First-principles data

r2SCAN+D4 gives the (0001) surface of AuBi4Te2 (R3m) a γ_surf of 0.3 J/m^2. DFT (r2SCAN) predicts that the (001) surface of Ti4PdZnGa10 (Pmmm) (remark: on the PdZn side of (001), next to Pd) has a ΔE‡_diss from H2(g) (r²SCAN) of 0.47 eV and a transition-state (TS) energy for H2 splitting at the r2SCAN level of 0.47 eV. DFT (r2SCAN) predicts that Ca2ErTaO6 (R3) has a volume of 14 Å3/atom. r2SCAN+rVV10 predicts that orthorhombic RbSbO3 (Pnn2) has a net magnetic moment μ of 0.0 Bohr magnetons per atom. DFT (r2SCAN) predicts that triclinic Hf4As8O27 (P1) has a heat of formation of -2.0 eV atom⁻¹. r2SCAN+rVV10 predicts that rhombohedral copper monotelluride (CuTe) (R3m) has a volume of 24 Å3/atom. In the lab, CuTe (Pmmn) shows a volume of 22.45 Å³/atom (diffraction). r2SCAN+rVV10 predicts that orthorhombic Rb2MgSiTe2Se2 (Fmm2) has a volume of 31 Å3/atom. DFT (r2SCAN) gives tetragonal ScMnCo (P4mm) an average vacancy-set energy of 1.44 eV. DFT (r2SCAN) gives ZrNiPd2 (R3m) a heat of formation of -0.7 eV atom⁻¹. DFT (r2SCAN) predicts that cubic Na3SF (Pm-3m) has a hydrogenic donor ionization energy E_D of 41.75 meV, a donor Bohr radius of 12.9 Å and a static dielectric constant for point-charge screening of 13.8. DFT (r2SCAN) gives monoclinic Li8TlPb2BiO12 (P2) a computed direct gap E_g^dir of 1.22 eV. DFT (r2SCAN) gives KSc(C2O4)2·4H2O (I41/a) a heat of formation of -1.5 eV atom⁻¹. hybrid DFT (HSE06) predicts that Bi5HfO7(NO3)4F (P1) has a computed energy band gap of 3.6 eV. DFT (r2SCAN) predicts that tetragonal CsBaCaH3S (P4/nmm) has a crystal density of 3.26 g/cm^3, an energy above the lowest-energy combination of other phases of 183 meV/atom and an E_coh of 2.99 eV atom⁻¹. DFT (r2SCAN) gives a (105) slab of tetragonal Ti2Au (I4/mmm) a work function of 4.0 eV. DFT (r2SCAN) predicts that tetragonal MnFeNi4Rh2 (I4/mmm) has an incompressibility of 198 GPa.